Relaxed structures from a DFT study of 2H-MoS2 (P63/mmc) with Zr on 12.5% of the Mo sites (2.3×10²¹ cm⁻³); bulk layered crystal, periodic array of neutral dopants, at the undoped r2SCAN+rVV10 lattice

They can include metastable forms, forms that only their symmetry keeps from distorting, and reference structures, such as a clean host or a free molecule. Many lattices were held, and may come from another functional.

A doped cell (Mo7ZrS16), relaxed in r2SCAN+rVV10 on the undoped crystal's lattice:
{"group": "P-6m2", "cell": {"a": 6.346, "c": 12.436}, "sites": [["Mo", "1e", "2/3", "1/3", 0], ["Mo", "3j", 0.1667, 0.3334, 0], ["Mo", "3k", 0.0043, 0.5021, 0.5], ["S", "2g", 0, 0, 0.1252], ["S", "2i", "2/3", "1/3", 0.3764], ["S", "6n", 0.0001, 0.5001, 0.1252], ["S", "6n", 0.1725, 0.3449, 0.3711], ["Zr", "1b", 0, 0, 0.5]]}
